Simulation summary

## Ti$_2$Ga [P6$_3$/mmc]
DFT-PBEsol results
lattice constant a: 4.475 Å
lattice constant c: 5.387 Å
density: 5.882 g/cm³
mean distance to the nearest neighbour: 2.620 Å
experiment: a = 4.514 Å (B8_2 (Ni2In type))

## defect chalcopyrite CdGa$_2$Se$_4$
DFT-PBEsol results
hole mass (harmonic mean over directions): 0.273 m_e

## NiH [Fm-3m]
DFT-PBEsol results
density of states within about 0.4 eV of the Fermi level: 0.481 states/eV per atom
shear modulus (Hill average): 78.25 GPa
Young's modulus (Hill average): 210.5 GPa
elastic constant C11: 318.3 GPa
elastic constant C12: 180.0 GPa
elastic constant C44: 84.99 GPa

## NbIr [Pmma], constrained to the WIr lattice
DFT-r2SCAN results
density of states within about 0.2 eV of the Fermi level: 0.838 states/eV per atom
Drude plasma energy (mean over directions): 6.882 eV
resistivity times mean free path, ρλ (mean over directions): 6.655 10⁻¹⁶ Ω m²

## TiMoN$_2$ [P$\bar{6}$m2]
DFT (LDA) results
energy of formation: -1.5 eV per atom

## A15 V3Sn [Pm-3n]
DFT-PBE results
density of states within about 0.2 eV of the Fermi level: 1.437 states/eV per atom

## ScAu [R-3m]
DFT-PBEsol results
density of states within about 0.4 eV of the Fermi level: 0.831 states/eV per atom
shear modulus (Hill average): 41.15 GPa
Young's modulus (Hill average): 110.5 GPa
elastic constant C11: 181.6 GPa
elastic constant C12: 89.81 GPa
elastic constant C13: 79.96 GPa

## CrB-type TaB
DFT-r2SCAN results
lowest optical phonon at the zone centre (negative if imaginary): 167.5 cm⁻¹

## cubic Laves phase ZrMo$_2$
DFT-r2SCAN results
volume: 18 Å³ per atom
experiment: volume = 18.36 Å³/atom (diffraction)

## ordered AlAs$_{0.5}$Sb$_{0.5}$ [P$\bar{4}$m2]
PBE+D3(BJ) results
lowest optical phonon at the zone centre (negative if imaginary): 73.46 cm⁻¹

## ordered BaTe$_{0.25}$Se$_{0.75}$ [Pm$\bar{3}$m]
DFT-PBEsol results
density: 5.134 g/cm³
mean distance to the nearest neighbour: 3.331 Å
lattice constant a: 6.661 Å
mean distance from Se to its 6 nearest neighbours: 3.331 Å
mean distance from Te to its 6 nearest neighbours: 3.331 Å

## Cs$_2$AgYBr$_6$ [Fm$\bar{3}$m]
DFT-r2SCAN results
volume: 36 Å³ per atom

## lithium niobite (LiNbO$_2$)
vdW-DF-cx results
mean electron mass: 1.70 electron masses

## ordered In$_{0.5}$Ga$_{0.5}$N [P$\bar{4}$m2], -1.2% uniaxial deformation along [001]
DFT-PBEsol results
lattice constant a: 3.350 Å
lattice constant c: 4.719 Å
density: 6.665 g/cm³
mean distance to the nearest neighbour: 2.012 Å
shortest distance from Ga to its first shell of neighbours: 1.972 Å
longest distance from Ga to its first shell of neighbours: 1.972 Å

## fluorite-type GeO$_2$
PET-OMAD-S (machine-learned potential) results
volume: 9 Å³ per atom
experiment: GeO2 (P42/mnm): volume = 9.21 Å³/atom (diffraction)

## Rb2NaRhF6 [Fm-3m, no. 225]
SCAN results
remark: doubtful
hole mass (harmonic mean over directions): 7.102 m_e